C₂Si₉Sn in Cm, #8, -2% uniaxial deformation along [010] by LDA => volume 16.8 Å³/atom
wurtzite indium monoarsenide in P6₃mc, #186 by GFN1-xTB (tight binding) => volume 28.1 Å³/atom; vs expt.: InAs (F-43m): volume = 27.79 Å³/atom (diffraction)
Ga₂SeTe in P-3m1, #164, P-3m1 atomic arrangement with 15% mixed pairs by SevenNet-l3i5+D3(BJ) (machine-learned potential) => volume 27.6 Å³/atom
TaMoN2Br2 in P-6m2 by PBE+D3(BJ) => volume 15.5 Å³/atom
HfN₄Ti₃ in C2/m, #12, ε_biax = +2.4% in the (100) plane by PBEsol => volume 10.2 Å³/atom
Au₂Be in I4/mmm, #139 by PET-OMat-S (machine-learned potential) => volume 14.6 Å³/atom
GaN₂Sc in R-3m, #166 by MACE-MPA-0 (machine-learned potential) => volume 10.5 Å³/atom
NiCuIn3 in P3m1 by PET-OMat-S (machine-learned potential) => volume 18.9 Å³/atom
InN₇Sc₆ in R-3m, #166 by PET-OMat-S (machine-learned potential) => volume 11.7 Å³/atom
LiPd₂Sn in Fm-3m, #225 by PBE => volume 16.0 Å³/atom; vs expt.: volume = 15.36 Å³/atom (diffraction)
Ge₂NiRu in P4/mmm, #123, ε_biax = +3% in the (001) plane by PBE => volume 13.9 Å³/atom
PdSe₄Zr in P2/m, #10 by rev-vdW-DF2 => volume 22.6 Å³/atom
t-tellurium by PBE+D3 => volume 33.1 Å³/atom; vs expt.: volume = 33.99 Å³/atom (diffraction)
Mo₂ReS₅Se in P3m1, #156 by PBE+D3(BJ) => volume 17.5 Å³/atom
C₃Cr₂N₃Zr₄ in P4mm, #99, (100)-layered antiferromagnetic order by SCAN => volume 11.6 Å³/atom
GeNiPtSi in P2₁/m, #11, +3% uniaxial deformation along [010] by AM05 => volume 14.2 Å³/atom